DFT results

When kyawthuite (bismuth antimonate) (geometry from r2SCAN plus rVV10 nonlocal correlation) is calculated with DFT-r2SCAN, the electronic permittivity is 5.00.
We ran r2SCAN with spin-orbit coupling on indium(I) bromide (space group Cmcm, orthorhombic) (geometry from r2SCAN plus rVV10 nonlocal correlation) (remark: by independent particles and with the shift to HSE06's gap) and found that its electronic permittivity is 7.42. When InBr (Cmcm) is measured, the electronic permittivity is 6.5.
When rhombohedral boron carbide (space group R-3m, rhombohedral) is calculated with DFT-r2SCAN, the electronic permittivity is 7.82.
When rutile titanium dioxide (space group P4<sub>2</sub>/mnm, tetragonal) is calculated with HSEsol, the electronic permittivity is 6.05. As measured, TiO2 (P42/mnm) has an electronic permittivity of 7.33 (rutile, low temperature).
We ran PBE0 on cubic magnesium silicide and found that its electronic permittivity is 12.4. As measured, Mg2Si (Fm-3m) has an electronic permittivity of 13.3 (300 K, quoted from Madelung's handbook).
We ran DFT-HSE06 on X2-Y2SiO5 (space group C2/c) and found that its electronic permittivity is 3.15. When Y2SiO5 (C2/c) is measured, the electronic permittivity is 3.16 (greatest principal value, infrared generalized ellipsometry).
When zirconium triselenide (space group P2<sub>1</sub>/m, monoclinic) is calculated with DFT-HSE06, the electronic permittivity is 7.47.
We ran B3LYP on thortveitite-type manganese pyrophosphate and found that its electronic permittivity is 2.90.
When ZrTe<sub>3</sub>O<sub>8</sub> (space group Ia-3, cubic) is calculated with PBE0, the electronic permittivity is 3.95.
When rock-salt sodium fluoride is calculated with DFT-r2SCAN, the electronic permittivity is 1.82. As measured, it has an electronic permittivity of 1.74.
When scheelite-type lead tungstate (space group I4<sub>1</sub>/a, tetragonal) is calculated with PBE+U, the electronic permittivity is 4.71. In experiments on it, the electronic permittivity is 4.3 (single crystal, in the basal plane, 293 K, infrared reflectivity oscillator fit).
When alpha-dibismuth trimolybdenum dodecaoxide is calculated with PBE+U, the electronic permittivity is 5.18.
We ran B3LYP on orthorhombic copper germanate and found that its electronic permittivity is 3.15. Experiment gives it an electronic permittivity of 3 (along y, axis labelled y in source).
When B1 cadmium oxide (geometry optimized at the r²SCAN-D4 level) is calculated with DFT-r2SCAN, the electronic permittivity is 5.79. In the lab, CdO (Fm-3m) shows an electronic permittivity of 5.3 (cubic).
We ran PBE0 on PbCuAsS3 (space group Pmn21) and found that its electronic permittivity is 7.14.
We ran revPBE+D3 on β-Bi<sub>2</sub>Mo<sub>2</sub>O<sub>9</sub> (remark: D3 may have made this false) and found that its electronic permittivity is 5.34.
We ran r2SCAN+D3 on cubic perovskite potassium zinc fluoride and found that its electronic permittivity is 2.28. In experiments on KZnF3 (Pm-3m), the electronic permittivity is 2.17 (single crystal, infrared reflectivity at room temperature).
When γ-CuI (space group F-43m) (on the r2SCAN+D4 structure) is calculated with DFT-r2SCAN, the electronic permittivity is 5.74. Measurements on CuI (F-43m) find an electronic permittivity of 5.5 (zincblende).
We ran HSEsol on CaSi<sub>2</sub>B<sub>2</sub>O<sub>8</sub> (space group Pnma, orthorhombic) and found that its electronic permittivity is 2.65.
When fluorite CdF2 (space group Fm-3m) is calculated with revPBE, the electronic permittivity is 2.82. As measured, it has an electronic permittivity of 2.4.
We ran DFT-HSE06 on K2Mo3O10 (space group C2/c) and found that its electronic permittivity is 2.86.
When rock-salt LiCl (space group Fm-3m) is calculated with DFT-PBE, the electronic permittivity is 2.94. As measured, it has an electronic permittivity of 2.78.
When columbite manganese niobate is calculated with HSEsol, the electronic permittivity is 4.90.
We ran r2SCANh on spinel zinc gallate (space group Fd-3m, cubic) and found that its electronic permittivity is 3.67. When it is measured, the electronic permittivity is 3.78 (single crystal, infrared ellipsometry).
We ran PBE0 on scheelite-type strontium molybdate (space group I4<sub>1</sub>/a, tetragonal) and found that its electronic permittivity is 3.27.
We ran HSE06+D3 on calcite-type iron carbonate (remark: D3 may have made this false) and found that its electronic permittivity is 3.21.
When defect stannite HgIn<sub>2</sub>Te<sub>4</sub> (geometry from r2SCAN plus rVV10 nonlocal correlation) is calculated with DFT-r2SCAN, the electronic permittivity is 9.85. Experimentally, HgIn2Te4 (I-42m) has an electronic permittivity of 8.53 (defect stannite, single crystal, along c, 300 K, infrared reflectivity).
When CTGS (CTGS) is calculated with DFT-r2SCAN, the electronic permittivity is 3.28.
When alpha-copper(I) azide (r2SCAN-optimized structure) is calculated with DFT-HSE06 (remark: on the structure from r²SCAN), the electronic permittivity is 4.45.
We ran DFT-r2SCAN on rhombohedral bismuth telluride (geometry from r2SCAN plus rVV10 nonlocal correlation) and found that its electronic permittivity is 24.2. Measurements on it find an electronic permittivity of 50 (along c).
When alpha-germanium selenide (geometry from r2SCAN plus rVV10 nonlocal correlation) is calculated with r2SCAN+rVV10 with independent particles and r2SCAN+rVV10's gap, the electronic permittivity is 13.4.
We ran r2SCANh on Bi<sub>4</sub>O<sub>3</sub>(BO<sub>3</sub>)<sub>2</sub> (space group P2<sub>1</sub>/c, monoclinic) and found that its electronic permittivity is 4.75.